* Mo4Ir3Ni3 (space group P3m1): optPBE-vdW D(E) averaged from about 0.2 eV below to about 0.2 eV above E_F 1.243 states/eV per atom, spin polarisation of the electronic states near the Fermi level -2.36 %, largest atomic spin magnetic moment 0.185 Bohr magnetons
* B2AsN (space group R3m): r2SCAN+SOC volume per atom 9.7 Å3/atom
* CsTaN2O8 (space group C2/m): SevenNet-l3i5+D3(BJ) (machine-learned potential) (remark: without LO-TO splitting) maximum zone-center phonon frequency (no LO-TO splitting) 1316 cm⁻¹
* MgZn3Hg2Te6 (space group C2), biaxially strained by -0.8% in the (001) plane: HSE06 hybrid DFT volume per atom 31.5 Å3/atom
* CaSbAsO6 (space group P312): r2SCAN meta-GGA volume per atom 12.5 Å3/atom
* SnS (space group P21/m): DFT (PBEsol) volume per atom 23.0 Å3/atom [measured: SnS (Pnma): volume 24.19 Å³/atom (diffraction)]
* Pb5CdSn2Te8 (space group Cm): r2SCAN meta-GGA formation energy per atom -0.43 eV atom⁻¹
* ordered Cr3Sn0.5Si0.5 (space group P3): r2SCAN meta-GGA volume per atom 12.4 Å3/atom
* ordered NiSi0.5Ge0.5 (space group Fm-3m): r2SCAN meta-GGA unit cell dimension a 5.737 Å, crystal density 7.671 g/cm3, average nearest-neighbor distance ⟨d_NN⟩ 2.484 Å, shortest Si–X distance (X in the first shell) 2.484 Å, longest Si–neighbour distance in the first coordination sphere 2.484 Å
* Rb2LaBiTe4 (space group P2/m), at 1 GPa: r2SCAN meta-GGA (remark: doubtful) electron effective mass m* 0.29 mₑ
* Pt3SeS3Te2 (space group P3m1): HSEsol D(E) averaged from about 0.2 eV below to about 0.2 eV above E_F 0.125 states/eV per atom
* scandium(III) sulfide (space group Fddd): HSE06 hybrid DFT volume per atom 21.3 Å3/atom
* V2Ru3Ir3 (space group R-3m), +5.4% shear strain between [0001] and [11-20]: r2SCAN meta-GGA computed E_gap 0.00 eV
* MnFe2Pt2Co (space group P4/mmm): PET-OMat-S (machine-learned potential) G_VRH 68.50 GPa, Young's modulus (Voigt–Reuss–Hill average) 182.5 GPa, elastic stiffness c11 265.8 GPa, elastic stiffness c12 116.7 GPa, elastic stiffness c13 156.6 GPa, elastic stiffness c33 236.6 GPa
* Pb2ErNbO6 (space group Fm-3m): MACE-MPA-0 (machine-learned potential) (remark: without LO-TO splitting) maximum zone-center phonon frequency (no LO-TO splitting) 810 cm⁻¹
* BaIrPtO6 (space group P312), biaxially strained by +0.5% in the (0001) plane: DFT-LDA magnetization M 0.09 Bohr magnetons per atom